Calculated properties

Ba₂Pt₆SbP [C2/m] by r²SCAN → mean Bader atomic volume of barium 25.4 Å³, mean Bader atomic volume of platinum 22.8 Å³, mean Bader atomic volume of antimony 21.4 Å³, mean Bader atomic volume of phosphorus 13.4 Å³
Sr₂CaRh₄Sn₃ [P4̄m2] by r²SCAN → second-order elastic constant C11 120 GPa, second-order elastic constant C12 61.5 GPa, second-order elastic constant C13 73.8 GPa, second-order elastic constant C33 122 GPa, second-order elastic constant C44 23.8 GPa, second-order elastic constant C66 46.8 GPa
ferric phosphate [P6₄22] by HSE06 → max. abs. magnetic moment per Fe atom (within atomic spheres) 3.89 μ_B, max. abs. magnetic moment per O atom (within atomic spheres) 0.11 μ_B [expt.: FePO4 (Pnma): ordered moment 4.15 μB (for Fe, at 2 K, by neutron diffraction, on a powder)]
CeClF₂ [Cmcm] by r2SCAN+U → atomic volume 18 Å³/atom